DFT results

## ScHfZnSn (No. 99)
r2SCAN+rVV10 results
volume: 19.9 Å³ per atom

## TiMo$_{6}$ (No. 166)
r2SCAN results
volume: 15.6 Å³ per atom

## ScClIBr (C2)
LDA results
volume: 30.1 Å³ per atom

## KLiCdTe$_{2}$ (No. 156)
r2SCAN results
volume: 32.1 Å³ per atom

## HfZnAl$_{2}$ (No. 139)
BEEF-vdW results
volume: 17.5 Å³ per atom

## HfZrO4 (P-4m2), 1 + 1 superlattice
LDA results
volume: 10.7 Å³ per atom

## CuAuSn (No. 216)
PET-OMAD-S (machine-learned potential) results
volume: 18.6 Å³ per atom

## SbSeO (I4/mmm)
MACE-MPA-0 (machine-learned potential) results
volume: 20.0 Å³ per atom

## Cu$_{2}$CdGeS$_{3}$Se (No. 8)
PET-OMat-S (machine-learned potential) results
volume: 21.1 Å³ per atom

## CdSe (cadmium selenide) (No. 225), biaxial ε$_{∥}$ = +1%, (001) plane
PET-MAD-S 1.6 (machine-learned potential) results
volume: 23.2 Å³ per atom
lab value: unstrained CdSe (P63mc): volume 28.05 Å³/atom (diffraction)

## V$_{2}$WMo (No. 225), at p = 3 GPa
r2SCAN+SOC results
volume: 14.2 Å³ per atom

## GaCl$_{2}$I (No. 2)
HSE06+D3 results
volume: 34.6 Å³ per atom

## Zr2InC (R-3m)
LDA results
volume: 17.5 Å³ per atom

## MgCd$_{3}$Se$_{4}$ (No. 215)
r2SCAN results
volume: 28.2 Å³ per atom

## SrCaO4 (C2)
vdW-DF2 results
volume: 14.9 Å³ per atom

## KLaSn2O6 (Imm2)
PBEsol results
volume: 13.3 Å³ per atom

## FrBe$_{2}$BO$_{3}$F$_{2}$ (No. 155)
PET-MAD-S 1.6+D3(BJ) (machine-learned potential) results
volume: 14.0 Å³ per atom

## PdGe2 (Pnnm)
r2SCAN+rVV10 results
volume: 17.4 Å³ per atom

## CaZnO$_{2}$ (No. 115)
LDA results
volume: 12.2 Å³ per atom

## CaS$_{3}$ (calcium trisulfide) (No. 41)
PBEsol+D3(BJ) results
volume: 20.3 Å³ per atom

## ZnGa$_{2}$SiP$_{4}$ (No. 121)
HSE06 results
volume: 19.7 Å³ per atom

## GeSi$_{4}$C$_{5}$ (No. 82)
PBEsol results
volume: 10.6 Å³ per atom

## CsCl-type TiRu
SevenNet-0 (machine-learned potential) results
volume: 14.7 Å³ per atom
lab value: volume 14.47 Å³/atom (diffraction)

## Ba$_{2}$CuAgO$_{8}$ (No. 1)
LDA results
volume: 14.1 Å³ per atom

## V$_{4}$NiZn (No. 123)
BEEF-vdW results
volume: 13.1 Å³ per atom

## Mn$_{5}$Hg$_{2}$S$_{6}$Se (No. 44)
PBEsol results
remark: not the ground state
volume: 22.6 Å³ per atom

## α-SnS (Pnma), at 3 GPa
r2SCAN results
volume: 23.3 Å³ per atom
lab value: SnS (Pnma) at ambient pressure: volume 24.19 Å³/atom (diffraction)

## SSeSn<sub>2</sub>Te<sub>2</sub> (C2)
PBEsol results
volume: 30.0 Å³ per atom

## Ag$_{2}$GeTe$_{2}$S (No. 36), at p = 3 GPa
r2SCAN results
volume: 26.4 Å³ per atom

## NiSbSe (No. 31)
rev-vdW-DF2 results
volume: 19.6 Å³ per atom
lab value: NiSbSe (P213): volume 18.79 Å³/atom (diffraction)

## BaAu$_{2}$ (No. 191)
HSE06 results
volume: 28.8 Å³ per atom
lab value: volume 27.44 Å³/atom (diffraction)

## LiIBr2 (C2/m)
PET-OMat-S (machine-learned potential) results
volume: 32.5 Å³ per atom